[r2SCAN+rVV10] Hg2ZnSe3 (mercury zinc selenide) (space group #9): bulk modulus = 58 GPa
[DFT (r2SCAN)] half-Heusler MgPdSb (space group #216): bulk modulus = 91 GPa
[DFT (r2SCAN)] VMo4Ge3 (vanadium molybdenum germanide) (space group #140): bulk modulus = 219 GPa
[r2SCAN+rVV10] Mg2SCl2 (space group #164): bulk modulus = 33 GPa
[r2SCAN+rVV10] zirconium ruthenium phosphide (space group #62): bulk modulus = 226 GPa
[DFT (r2SCAN)] DyNi2Si2 (space group I4/mmm): bulk modulus = 149 GPa
[DFT (r2SCAN)] Ca2Ni6SiC (space group R-3m): bulk modulus = 138 GPa
[DFT (r2SCAN)] K2NiF4-type dicalcium silicate (space group #139): bulk modulus = 172 GPa; vs measured: Ca2SiO4 (P21/c): bulk modulus 103 GPa (powder)
[DFT (r2SCAN)] Ho5Ir3 intermetallic (space group #193): bulk modulus = 93 GPa
[DFT (r2SCAN)] Ta3SiN4 (space group Pm-3m): bulk modulus = 295 GPa
[DFT (r2SCAN)] Nb6Ni6Zn intermetallic (space group #166): bulk modulus = 204 GPa
[DFT (r2SCAN)] Zr7Rh3 intermetallic (space group #186): bulk modulus = 113 GPa
[r2SCAN+rVV10] BiMg2FeO6 (space group R3): bulk modulus = 163 GPa
[DFT (r2SCAN)] FeRh6In3 intermetallic (space group #11): bulk modulus = 186 GPa
[DFT (r2SCAN)] WC-type tantalum nitride: bulk modulus = 361 GPa; vs measured: bulk modulus 351 GPa (powder, in situ high-pressure X-ray diffraction)
[DFT (r2SCAN)] Co2NbSn (space group Fm-3m): bulk modulus = 188 GPa